Computed values

Q: What does SevenNet-l3i5+D3(BJ) (machine-learned potential) give for Pb2AlTaO6 (P4/mmm)?
A: The C44 is 98.90 GPa, the Poisson's ratio from the Hill-averaged bulk and shear moduli is 0.265, the isotropic aggregate VP is 5.686 km/s, the shear sound speed (polycrystalline) is 3.213 km/s and the Debye temperature (elastic) is 460.3 K.

Q: What does LDA give for NbW2MoSe8 (Pmm2) (under uniaxial strain of +3% in the [001] direction, other dimensions fixed) (remark: doubtful)?
A: The DOS near EF (about ±0.4 eV) is 0.262 states/eV per atom.

Task: estimate the SevenNet-0 (machine-learned potential) result for TiZn2Ge (P4/mmm).
Answer: compression modulus 102 GPa

Task: estimate the LDA result for NbV2Si6 (C222) (remark: doubtful: it includes the strain energy of another functional's geometry).
Answer: E_form -0.56 eV per atom

Experiment gives unstrained CaMn2Sb2 (P-3m1) an ordered moment of 3.4 μB (for Mn, neutron diffraction).
Q: What does r2SCAN give for CaMn2Sb2 (P-3m1) ((0001) plane strained biaxially by -2.4%, remaining dimensions unchanged)?
A: The maximum local spin moment is 4.173 Bohr magnetons.

Q: What does rigid-ion Morse (force field) give for ordered Mg0.5Zn0.5O (P3m1) (uniaxial strain ε = -1.6% along [11-20])?
A: The E_strained − E_unstrained is 0.903 meV per atom and the tension-positive uniaxial stress is -1.546 GPa.

Q: What does r2SCAN give for Be3MgO4 (I-42m)?
A: The average volume per atom is 7.9 A^3/atom.

Task: estimate the PBE result for AlTaO4 (Cmc21) (uniaxial strain ε = -3% along [001]).
Answer: theoretical bandgap 3.13 eV

Q: What does HSEsol give for a two-dimensional structure of BN (uniaxial strain of -2.4% parallel to the shortest primitive vector)?
A: The ionization potential is 6.64 eV.

Q: What does MACE-MPA-0 (machine-learned potential) give for RuRh (P-6m2)?
A: The E_form is 0.03 eV per atom.

Q: What does r2SCAN give for ordered Sn0.5Ge0.5S (Cm) (biaxially strained by -0.75% in the (001) plane) (remark: doubtful: it relaxed to a cell whose proportions differ from the given one's by over 8%)?
A: The average volume per atom is 23.1 A^3/atom.

Task: estimate the PET-OMAD-S (machine-learned potential) result for ordered InP0.4As0.6 (R3m).
Answer: E_form -0.19 eV per atom

Q: What does LDA give for Nb2Si3C5 (P3m1) (in the Ti2Si3C5 lattice)?
A: The DOS near EF (about ±0.2 eV) is 0.367 states/eV per atom.

Q: What does HSE06 give for AuGaS2 (P-6m2)?
A: The theoretical bandgap is 0.00 eV.

Q: What does PBE0@PBE give for MgSn3O4 (Cm) (uniaxial strain ε = +2.4% along [001])?
A: The theoretical bandgap is 2.58 eV.

Q: What does PBE give for MnS (P63/mmc) (+1.12% shear strain between [1-100] and [0001])?
A: The mean distance to the closest neighbouring atom is 2.520 Å, the minimum first-shell distance around Mn is 2.518 Å and the longest center-to-vertex distance in the Mn coordination polyhedron is 2.545 Å.